Calculated properties

HISS predicts that monoclinic ZnGe4O9 (space group C2) has a calculated smallest direct gap of 5.404 eV.

DD-r2SCANH gives RbLiBr2 (space group Immm) (+0.75% uniaxial strain along [100]) a calculated smallest direct gap of 7.290 eV.

revPBE0 gives orthorhombic MgZnO2 (space group Cmmm) a calculated smallest direct gap of 4.552 eV. In experiments on MgZnO2 (alloy, P63mc), the band gap is 4.5 eV (film).

SCAN predicts that tetragonal hafnium titanate (HfTiO4) (space group I4_1md) (+1.2% uniaxial strain along [001]) has a calculated smallest direct gap of 2.941 eV.

N12-SX predicts that CaGeAs2O8 (space group C2/m) has a calculated smallest direct gap of 5.086 eV.

HSE06 gives orthorhombic Ga2STe2 (space group Imm2) (at 6 GPa) a calculated smallest direct gap of 2.133 eV.

LDA predicts that Hf2SSe3 (space group P-1) has a calculated smallest direct gap of 0.399 eV. As measured, Hf2SSe3 (alloy, P-3m1) has a band gap of 1.35 eV (300 K, optical absorption edge).

PBEsol+D3 gives InPS3Se (space group P1) (-1.5% uniaxial strain along [001]) a calculated smallest direct gap of 2.167 eV.